First-principles data

Calculations on Mo1 N6 Nb5 (P-62m, hexagonal) with rev-vdW-DF2 yield a volume of 10.6 Å³/atom.
With r2SCAN+D3(BJ), we obtain for Li1 O8 (P-1, triclinic) a volume of 9.9 Å³/atom.
With r2SCAN+rVV10, we obtain for Po1 Se4 Te1 (P2/m, monoclinic) a volume of 28.7 Å³/atom.
With HSE03, we obtain for Cu1 Ge2 Ni2 Pd1 (P4mm, tetragonal) a volume of 13.4 Å³/atom.
With TM, we obtain for HfPt2Si2 (I4/mmm) a volume of 15.6 Å³/atom.
With r²SCAN, we obtain for A15 V3Sn (Pm-3n) (-1% uniaxial strain along [110]) a volume of 15.0 Å³/atom. In experiments on unstrained V3Sn (Pm-3n), the volume is 15.23 Å³/atom (diffraction).
With SevenNet-0 (machine-learned potential), we obtain for Fe1 Rh2 Zr3 (P4/mmm, tetragonal) (remark: doubtful: it relaxed to a cell whose proportions differ from the given one's by over 8%) a volume of 17.2 Å³/atom.
With HSE06, we obtain for PtF3 (platinum trifluoride) (R-3c, rhombohedral) (remark: doubtful: it relaxed to a cell whose proportions differ from the given one's by over 8%) a volume of 15.5 Å³/atom.
Calculations on O8 Si1 Sn3 (R-3, rhombohedral) with r²SCAN yield a volume of 10.0 Å³/atom.
With r²SCAN, we obtain for Cd1 Na2 S2 (P3m1, trigonal) a volume of 22.1 Å³/atom.
With HSE06, we obtain for Ag1 La1 Y1 Zn1 (F-43m, cubic) a volume of 25.9 Å³/atom.
Calculations on Hf1 N2 Zn1 (I-42d, tetragonal) with LDA yield a volume of 12.9 Å³/atom.
With LDA, we obtain for F6 Na1 Rb2 Rh1 (Fm-3m, cubic) a volume of 14.2 Å³/atom. Experimentally, it has a volume of 15.31 Å³/atom (diffraction).
With HSEsol, we obtain for WP2 (tungsten diphosphide) (C2/m, monoclinic) (uniaxial strain ∥ [100]: +3%) a volume of 14.5 Å³/atom. Experimentally, unstrained WP2 (C2/m) has a volume of 14.60 Å³/atom (diffraction).
With HSE06, we obtain for Cd3 In3 P3 S1 Se2 (Cm, monoclinic) (at 1 GPa) a volume of 26.2 Å³/atom.
Calculations on rhombohedral moly disulfide (at 1 GPa) with optPBE-vdW yield a volume of 18.3 Å³/atom. Experimentally, MoS2 (R3m) at ambient pressure has a volume of 17.61 Å³/atom (diffraction).
With PBEsol, we obtain for Ti3Ir2AuGa2Al (Amm2) a volume of 15.2 Å³/atom.
Calculations on Ag1 Se1 Tl1 (P4/nmm, tetragonal) with r2SCAN+SOC yield a volume of 25.7 Å³/atom. In experiments on Ag1 Se1 Tl1 (Pnma), the volume is 25.11 Å³/atom (diffraction).
With optB88-vdW, we obtain for Ni3 Si2 Sr1 (P6/mmm, hexagonal) a volume of 15.2 Å³/atom.
Calculations on MgZnO2 (R3m) (-1.5% uniaxial strain along [11-20]) with r²SCAN yield a volume of 11.8 Å³/atom.
Calculations on beta-BaHfP2O8 with PBEsol yield a volume of 14.8 Å³/atom.
With r2SCAN+SOC, we obtain for Bi1 Cd1 Cl6 K1 (P312, trigonal) a volume of 31.5 Å³/atom.
Calculations on In5 P1 Sb4 (R3m, rhombohedral) ((0001) plane strained biaxially by +1.5%) with r²SCAN yield a volume of 34.0 Å³/atom.
With BEEF-vdW, we obtain for Y3C2 (R-3m) a volume of 21.3 Å³/atom.